At the revTPSS level, cubic InWCl6 [F-43m] (remark: doubtful: it includes the strain energy of another functional's geometry) shows an E_form of -0.80 eV per atom.
According to HSE06, orthorhombic ReV [Imma] (remark: doubtful: it includes the strain energy of another functional's geometry) has an E_form of -0.49 eV per atom.
According to PBEsol, tetragonal Ga4PdSc5 [P4/mmm] has an E_form of -0.70 eV per atom.
At the HSE06 level, trigonal VTi3Se3Te5 [P3m1] (remark: doubtful: it includes the strain energy of another functional's geometry) shows an E_form of -0.82 eV per atom.
At the MACE-MPA-0 (machine-learned potential) level, tetragonal InCoSc2 [P4/mmm] shows an E_form of -0.41 eV per atom.
At the BEEF-vdW level, rhombohedral Be5Cd3Te8 [R3m] (remark: doubtful: it includes the strain energy of another functional's geometry) shows an E_form of -0.28 eV per atom.
According to MS-PBEl, In4Al3P6As [R3m] (remark: doubtful: it includes the strain energy of another functional's geometry) has an E_form of -0.39 eV per atom.
According to r2SCAN, orthorhombic InV2 [Cmcm] (remark: doubtful: the cells may differ in a second way, such as a distortion that only some of them made, so their differences needn't come from the stated change) has an E_form of 0.10 eV per atom.
When GaNi2Mn (Fm-3m) is measured, the formation enthalpy is -119.2 kJ/mol (298 K, direct reaction calorimetry). At the PBEsol level, tetragonal GaNi2Mn [P4/mmm] (remark: not the ground state) shows an E_form of -0.24 eV per atom.
According to OFR2, monoclinic V3TiSSe7 [Pm] (remark: doubtful: it includes the strain energy of another functional's geometry) has an E_form of -0.89 eV per atom.
According to LDA, trigonal Al6InBN8 [P3m1] (remark: doubtful: it includes the strain energy of another functional's geometry) has an E_form of -1.36 eV per atom.
At the PET-OMAD-S (machine-learned potential) level, Mg3Pb3Cu4In4 [Cm] (Cm order with 88% unlike pairs) shows an E_form of 0.05 eV per atom.